rock-salt BaTe(110), 4.9 Å thick layer | HSEsol | calculated minimum vertical band gap 3.145 eV
Ge2 Sb2 Se5(010) in Cm, monoclinic, 5.6 Å thick layer | DFT (PBE) | calculated minimum vertical band gap 0.887 eV
As2 Ga3 P1(100) in Imm2, orthorhombic, 5.9 Å thick layer | DFT (PBE) | calculated minimum vertical band gap 0.816 eV
Be3 O4 Zn1 in Amm2, orthorhombic | PBE0@PBE | calculated minimum vertical band gap 6.229 eV
Au1 C4 Ir1 Rb4 in P-3m1, trigonal | HSE06@PBE (remark: doubtful: the k-mesh, or the interpolation on it, may be too coarse) | calculated minimum vertical band gap 1.150 eV
Ga2AlSb3 in Imm2, (100) surface, 6.6 Å film | DFT (PBE) (remark: doubtful: the gap is so narrow that the bands may be crossed or inverted) | calculated minimum vertical band gap 0.561 eV
Al1 Ga1 Sb2(11-20) in R3m, rhombohedral, 8.6 Å thick layer | HSE06@PBE | calculated minimum vertical band gap 1.572 eV
Pt2 Se6 Sn1 in C2/m, monoclinic, free-standing 2D crystal, 2L | DFT-LDA | calculated minimum vertical band gap 0.715 eV
Br3 In1 in C2/m, monoclinic | r²SCAN+D3(BJ) | calculated minimum vertical band gap 3.155 eV
GaNbO4 in Cmmm | DFT (PBEsol) | calculated minimum vertical band gap 1.586 eV
Al3 Ga2 Sb5(100) in C2, monoclinic, 19.4 Å thick layer | HSE06@PBE | calculated minimum vertical band gap 0.973 eV
F3 Ge1 Tl1 in P2₁/m, monoclinic, free-standing 2D crystal, 2L | rev-vdW-DF2 | calculated minimum vertical band gap 3.577 eV
wurtzite ZnS in P63mc, (10-10) surface, 16.4 Å film | HSE06@PBE | calculated minimum vertical band gap 3.470 eV; vs measured: bulk ZnS (2H, P63mc): band gap 3.91 eV (2 K, gap at Gamma)
Bi4 S1 Se5 in C2/m, monoclinic, free-standing 2D crystal, 2L | HSE06@PBE | calculated minimum vertical band gap 0.886 eV
Mg1 O6 Zn5(10-10) in P31m, trigonal, 14.8 Å thick layer | HSE06@PBE | calculated minimum vertical band gap 3.050 eV
Hf2 S3 Se3 Zr1 in Cm, monoclinic, free-standing 2D crystal, 2L | HSE06@PBE | calculated minimum vertical band gap 1.641 eV
Bi1 Ge1 Sb1 Te4 in R3m, rhombohedral, free-standing 2D crystal, 1-layer-thick film | DFT-LDA | calculated minimum vertical band gap 0.559 eV; vs measured: bulk Bi1 Ge1 Sb1 Te4 (trigonal, R-3m): band gap 0.2 eV
Ge1 Sb2 Se4 in R3m, rhombohedral, free-standing 2D crystal, 1-layer-thick film | rev-vdW-DF2 (remark: doubtful: the gap is so narrow that the bands may be crossed or inverted) | calculated minimum vertical band gap 0.393 eV
W2S3Se in Cm | HSE06 hybrid DFT | calculated minimum vertical band gap 2.130 eV
Si-I(111), H-terminated 12.6 Å slab | HSEsol | calculated minimum vertical band gap 2.383 eV; vs measured: bulk Si (Fd-3m): smallest direct gap 3.4 eV (298 K, at Γ)
Hf3SSe5 in R3, sheet, 2 layers | rev-vdW-DF2 | calculated minimum vertical band gap 1.315 eV
Sb2Se3 in Pnma, sheet, 3 layers | HSE06@PBE | calculated minimum vertical band gap 1.349 eV; vs measured: bulk Sb2Se3 (orthorhombic, Pnma): smallest direct gap 1.17 eV (298 K)
WMoO6 in Pmn21, sheet, 2 layers | r²SCAN0 | calculated minimum vertical band gap 4.457 eV
AgAlTe2 in I-42d, (110) surface, 8.8 Å film | HSE06@PBE | calculated minimum vertical band gap 2.230 eV; vs measured: bulk AgAlTe2 (I-42d): band gap 2.3 eV